Benchmark for YbPt (Pnma)

Volume: calculated: r²SCAN 21.72 Å³/atom | expt.: 20.63 Å³/atom (diffraction)